How well do first-principles methods describe K2Si4O9 (P63/m)?

### Lattice constant a
| source | value | notes |
|---|---|---|
| r²SCANh | 6.602 Å | calculated |
| MS2 | 6.61 Å | calculated |
| GGA-PBEsol | 6.614 Å | calculated |
| PBE0 | 6.636 Å | calculated |
| GGA-PBE | 6.702 Å | calculated |
| HSE | 6.634 Å | calculated |
| r²SCAN+D4 | 6.591 Å | calculated |
| rVV10 | 6.655 Å | calculated |
| r²SCAN | 6.614 Å | calculated |
| LAK | 6.614 Å | calculated |
| revPBE | 6.784 Å | calculated |
| r²SCAN+rVV10 | 6.582 Å | calculated |
| DFT-LDA | 6.517 Å | calculated |
| revPBE+D3 | 6.634 Å | calculated |
| experiment | 6.612 Å | diffraction |

### Volume
| source | value | notes |
|---|---|---|
| PET-MAD (a learned potential that was trained on r²SCAN), at its own relaxed structure and not DFT's | 12.03 Å³/atom | calculated |
| DFT-LDA | 11.63 Å³/atom | calculated |
| vdW-DF2 | 12.68 Å³/atom | calculated |
| HSE | 12.13 Å³/atom | calculated |
| optB88-vdW | 12.19 Å³/atom | calculated |
| GGA-PBE | 12.49 Å³/atom | calculated |
| revPBE | 12.86 Å³/atom | calculated |
| PBE0 | 12.12 Å³/atom | calculated |
| rVV10 | 12.31 Å³/atom | calculated |
| optB86b-vdW | 12.15 Å³/atom | calculated |
| LAK | 12.03 Å³/atom | calculated |
| vdW-DF-cx | 12.13 Å³/atom | calculated |
| r²SCAN | 12.04 Å³/atom | calculated |
| GGA-PBEsol | 12.08 Å³/atom | calculated |
| experiment | 12.00 Å³/atom | diffraction |

### Lattice constant c
| source | value | notes |
|---|---|---|
| GGA-PBE | 9.631 Å | calculated |
| BEEF-vdW | 9.626 Å | calculated |
| r²SCAN | 9.531 Å | calculated |
| revTPSS | 9.593 Å | calculated |
| PBE0 | 9.534 Å | calculated |
| HSE06+D3 | 9.488 Å | calculated |
| r²SCANh | 9.511 Å | calculated |
| HSE | 9.534 Å | calculated |
| rev-vdW-DF2 | 9.594 Å | calculated |
| GGA-PBEsol | 9.567 Å | calculated |
| PBE+D3 | 9.586 Å | calculated |
| DFT-LDA | 9.486 Å | calculated |
| r²SCAN+rVV10 | 9.516 Å | calculated |
| r²SCAN0 | 9.481 Å | calculated |
| experiment | 9.51 Å | diffraction |